| Formula | Space group | Case | lab value | Method | Remark | Result |
|---|---|---|---|---|---|---|
| ZrCd2 | Fddd | - | - | DFT (LDA) | - | V/N 20.6 Å3/atom |
| Ni9CdIn2 | P-3m1 | - | - | MACE-MPA-0 (machine-learned potential) | without LO-TO splitting | highest Γ-point phonon frequency 237 cm^-1 |
| LaPtP | P63/mmc | - | - | DFT-PBEsol | - | calculated E_gap 0.00 eV |
| YAgS2 | P2/m | - | - | DFT-PBEsol | - | Debye temperature derived from elastic moduli 258.3 K |
| LaAg2Au2In | Imm2 | - | - | DFT-r2SCAN | - | average distance from Au to its 6 nearest neighbors 2.830 angstrom |
| PtAu | P4/nmm | - | - | DFT-r2SCAN | - | ab-plane ρ × λ 7.371 10⁻¹⁶ Ω m²; out-of-plane (c-axis) ρλ product 12.99 10⁻¹⁶ Ω m²; energy relative to the CuPt-type phase 5.56 meV per atom |
| Ti2MoGe2Si4 | C222 | - | - | DFT-HSE06 | - | V/N 14.2 Å3/atom |
| Zr2V3Mn | R-3m | - | - | DFT-PBEsol | without LO-TO splitting | highest Γ-point phonon frequency 311 cm^-1 |
| Ag2In2Zr2Te3Se3 | Pm | - | - | DFT-r2SCAN | - | average distance from Te to its 3 nearest neighbors 2.956 angstrom; average distance from Se to its 3 nearest neighbors 2.676 angstrom |
| Cs4BeSb2 | R-3m | - | - | DFT-HSE06 | - | B0 11 GPa |
| KAlPH | P63mc | same cell size and shape as RbAlPH | - | DD-RSH-CAM | - | calculated minimum vertical band gap 3.995 eV |
| GaAlAs2 | P21/m | - | - | DFT-r2SCAN | - | V/N 23.4 Å3/atom |
| Hf4RuCo | I422 | - | - | DFT-PBEsol | - | B0 148 GPa |
| ZnGeAs2 | R3m | - | ZnGeAs2 (I-42d): thermal conductivity = 0.11 W/(cm K) (300 K), thermal conductivity = 11.3 W/(m K) (298 K); ZnGeAs2 (chalcopyrite, I-42d): thermal conductivity = 0.114 W/(cm K) | DFT-PBEsol | metallic, and in good metals electrons carry most of the heat; the lattice part leaves out scattering by electrons, so may be too high | lowest ω_opt(Γ) (< 0 if imaginary) 53.91 cm^-1; κl,avg (300 K) 12.78 W/(m K); κL (⊥ c, 300 K) 13.97 W/(m K); lattice contribution to the c-axis thermal conductivity at room temperature 10.41 W/(m K); average lattice thermal conductivity of the isotopically pure crystal at room temperature 13.12 W/(m K) |
| AuSb | I4/mmm | - | - | LAK | - | density of electronic states g(E) within roughly 0.2 eV on either side of the Fermi level 0.426 states/eV per atom; ⟨vF⟩ 10.57 10⁵ m/s |
| CsRbCdBe2O4 | Cm | - | - | MACE-MPA-0+D3(BJ) (machine-learned potential) | - | lowest ω_opt(Γ) (< 0 if imaginary) 52.43 cm^-1 |
| LaPdZnGe2 | I-4m2 | +2% biaxial strain in the (110) plane, other dimensions held | - | DFT-PBEsol | - | calculated E_gap 0.00 eV |
| MgZnO2 | C2/m | -1% uniaxial strain parallel to [010] | MgZnO2 (alloy, P63mc): band gap = 4.5 eV (film) | DFT-HSE06 | - | calculated minimum vertical band gap 4.321 eV |
| MoCoRh5Al | Pmmm | - | - | HSEsol | - | density of electronic states g(E) within roughly 0.2 eV on either side of the Fermi level 0.361 states/eV per atom |
| Ba2CaRuO6 | I4/m | - | - | DFT (LDA) | not the ground state | density of electronic states g(E) within roughly 0.4 eV on either side of the Fermi level 0.509 states/eV per atom; spin polarization near EF 29.71 %; largest atomic spin magnetic moment 0.894 μ_B |
| zincblende gallium(III) nitride | F-43m | +3% strain along [111], no Poisson relaxation | - | Tersoff (force field) | - | strain energy per atom 11.72 meV per atom; σ_uniaxial (tensile > 0) 10.80 GPa |
| MoVFeAl | P4mm | same cell size and shape as MoMnFeAl | - | mBEEF | - | density of electronic states g(E) within roughly 0.2 eV on either side of the Fermi level 0.568 states/eV per atom; ⟨vF⟩ 3.054 10⁵ m/s; spin polarization near EF 17.68 %; largest atomic spin magnetic moment 1.519 μ_B |
| PtS2Cl2 | C2/m | - | - | LAK | doubtful | mh* (harmonic average over directions) 0.568 m_e |
| LaEu3Fe4C4 | I4mm | - | - | MACE-MPA-0 (machine-learned potential) | doubtful: it relaxed to a cell whose proportions differ from the given one's by over 8% | Hill-averaged shear modulus GH 39.20 GPa; Hill-averaged Young's modulus 100.2 GPa; elastic stiffness constant C11 159.5 GPa; elastic stiffness constant C12 34.19 GPa; elastic stiffness constant C13 43.67 GPa; elastic stiffness constant C33 119.9 GPa |